First-principles data

At the PBEsol level, trigonal Mo6Sn2O (P-3m1, #164) (remark: without LO-TO splitting) shows a highest zone-center phonon frequency of 405 cm-1. According to r2SCAN+D3(BJ), orthorhombic SrAg2GaSn (Imm2, #44) has a volume of 23.0 Å³/atom. At the TASK level, monoclinic ZrMoS4 (Pm, #6) shows a calculated band gap of 0.00 eV. According to DD-r2SCANH, Al2SnSi3O11 (P1) has a calculated smallest direct gap of 6.744 eV. At the HSE06 level, rhombohedral CaNiLiGa (R3m, #160) (remark: without LO-TO splitting) shows a highest zone-center phonon frequency of 403 cm-1. According to PBEsol, V5Mo (P-3m1) (+2.4% biaxial strain in the (0001) plane) (remark: without LO-TO splitting) has a highest zone-center phonon frequency of 287 cm-1. According to PBEsol, triclinic Be2Zn3CdSe2S2Te2 (P1, #1) (remark: doubtful) has a hole mass (harmonic mean over directions) of 0.513 m_e. At the AM05+SOC level, hexagonal MoWRh6 (P-6m2, #187) (remark: doubtful: it includes the strain energy of another functional's geometry) shows an energy of mixing from WRh3 and MoRh3 in the P63/mmc structure of -0.394 meV/atom. At the HSE06 level, In3Al2P5 (I-4m2) (-1% biaxial strain in the (001) plane) shows a calculated smallest direct gap of 2.093 eV. Experimentally, In3Al2P5 (alloy, P63mc) has a band gap of 2.23 eV (nanostructure, 300 K, photoluminescence). According to DSH, tetragonal lithium orthovanadate (I-42m, #121) has a calculated smallest direct gap of 8.094 eV. In the lab, Li3VO4 (Pmn21) shows an optical gap of 3.87 eV (single crystal, UV-visible transmission edge). At the PBEsol level, Ta4NiIr7 (C2/m) (+2% biaxial strain in the (001) plane, other dimensions held) (remark: without LO-TO splitting) shows a highest zone-center phonon frequency of 188 cm-1. According to HSE06, trigonal MgBe5S2Te4 (P3m1, #156) (+3% uniaxial strain parallel to [0001]) has a volume of 21.5 Å³/atom.